First-principles data

InPTe [C2/m]; MACE-MPA-0+D3(BJ) (machine-learned potential); formation enthalpy: -0.02 eV per atom
Ba2SiTeSe3 [P21/m]; DFT (PBEsol); hole conductivity effective mass (directional harmonic mean): 0.557 m_e
PdYbAs [P-62m], P = 2 GPa; DFT (PBEsol) (remark: 4f levels left out); calculated electronic band gap: 0.00 eV
WSe3 [P4/mbm]; GFN1-xTB (tight binding) (remark: doubtful: it relaxed to a cell whose proportions differ from the given one's by over 8%); atomic volume: 33.0 Å3/atom
RhB2 [Pmmn]; DFT (PBEsol); mean density of states in a window of roughly ±0.2 eV centred on E_F: 0.472 states/eV per atom
LuCuO2 [R-3m]; DFT (PBEsol); incompressibility: 135 GPa
C14H4S12 [P-1], +1.2% biaxial strain in the (010) plane; r2SCAN+D3(BJ); unit-cell parameter a: 6.220 Å; lattice constant b: 6.348 Å; c lattice constant: 12.48 Å; mass density: 2.005 g cm⁻³; mean NN distance: 1.438 Å; shortest H nearest-neighbour distance: 1.084 Å
Zn2AuPdTi8 [I4/mmm]; DFT (r2SCAN); atomic volume: 16.3 Å3/atom
Ni3CoBaO8 [R-3m]; DFT (PBEsol); formation enthalpy: -1.28 eV per atom
AlGa3Se3S [P3m1]; PBEsol+D3(BJ); atomic volume: 22.6 Å3/atom
InB3N2P2 [Pmm2], (010) in-plane biaxial strain of +1.5%; rev-vdW-DF2; strain-induced change in total energy: 10.41 meV atom⁻¹; half-trace of the in-plane stress tensor (compression negative): 7.733 GPa
Ag3Au8 [C2/m]; TM (remark: doubtful: it includes the strain energy of another functional's geometry); formation enthalpy: -0.04 eV per atom
CdCu2SiSe2Te2 [C2], under uniaxial strain of -3% in the [001] direction, other dimensions fixed; DFT (r2SCAN); hole conductivity effective mass (directional harmonic mean): 0.242 m_e; strain-induced change in total energy: 6.213 meV atom⁻¹; σ_uniaxial (tensile > 0): -2.579 GPa
BiIn [P4/nmm], (100) in-plane biaxial strain of -2.4%; DFT (LDA) (remark: doubtful); mean density of states in a window of roughly ±0.2 eV centred on E_F: 0.274 states/eV per atom; average Fermi velocity: 6.112 10⁵ m/s
Ga4Te2SeS [R3m]; r2SCAN+D3(BJ); hole conductivity effective mass (directional harmonic mean): 0.323 m_e; modulus of rigidity (Hill average): 18.66 GPa; Young's modulus (Voigt–Reuss–Hill average): 46.10 GPa; C11: 92.48 GPa; C12: 23.42 GPa
Co3Fe2 [R-3m]; PBEsol+DMFT; calculated electronic band gap: 0.00 eV
GaCo4 [I4/m], (001)-layered antiferromagnetic order; hybrid DFT (HSE06); net magnetization: 0.00 μB per atom
AlHf2 [Cmcm]; hybrid DFT (HSE06); atomic volume: 20.2 Å3/atom
Sc3Au2In [P4/mmm]; DFT (PBEsol) (remark: without LO-TO splitting); maximum zone-center phonon frequency (no LO-TO splitting): 236 cm-1
Pd2RuFe [P3m1]; v2-sregTM; mean density of states in a window of roughly ±0.2 eV centred on E_F: 0.938 states/eV per atom; average Fermi velocity: 3.571 10⁵ m/s; spin polarisation in the vicinity of the Fermi level: 12.52 %; max. atomic spin moment m_s: 2.421 Bohr magnetons
SnFe3 [Pm-3m]; OFR2; formation enthalpy: 0.08 eV per atom
AuMgSb [P63/mmc]; revTPSS (remark: doubtful: it includes the strain energy of another functional's geometry); formation enthalpy: -0.13 eV per atom
GdYO4 [Cm]; PBEsol+SOC; net magnetization: 1.16 μB per atom
GaAlRe2Si2 [I-4m2]; hybrid DFT (HSE06); formation enthalpy: -0.54 eV per atom
C10H2Cl2O2S2 [P21/c], at 6 GPa; r2SCAN+D3(BJ); atomic volume: 11.2 Å3/atom; vs expt.: C10H2Cl2O2S2 (P21/c) at ambient pressure: volume = 14.55 Å³/atom (100 K, diffraction)
GaAu2Mg [P63/mmc], (11-20) in-plane biaxial strain of +0.5%; DFT (PBEsol); atomic volume: 18.1 Å3/atom; vs expt.: unstrained GaAu2Mg (P63/mmc): volume = 17.91 Å³/atom (297 K, diffraction)
Ni3Mn [P63/mmc]; DFT (r2SCAN) (remark: doubtful); incompressibility: 178 GPa
Ga2Fe2O5 [P-3m1], ferromagnetically ordered; DFT (r2SCAN); mean density of states in a window of roughly ±0.4 eV centred on E_F: 0.229 states/eV per atom; spin polarisation in the vicinity of the Fermi level: -85.33 %; max. atomic spin moment m_s: 3.662 Bohr magnetons
Ga4Cu3PdY2 [P-4m2]; PET-OMat-S (machine-learned potential); lowest zone-center optical phonon frequency (negative if imaginary): 67.19 cm-1
In4GeTe3 [I4/mmm]; hybrid DFT (HSE06) (remark: doubtful: it includes the strain energy of another functional's geometry); formation enthalpy: -0.18 eV per atom
AlGaBa2 [R3m]; PET-OMat-S (machine-learned potential); formation enthalpy: -0.29 eV per atom
AgAlS2 [Amm2], on the lattice of AgAlSe2; SOGGA (remark: doubtful: a control may not isolate what it is meant to, or may not be quite as described); median optical transition energy E_med: 5.024 eV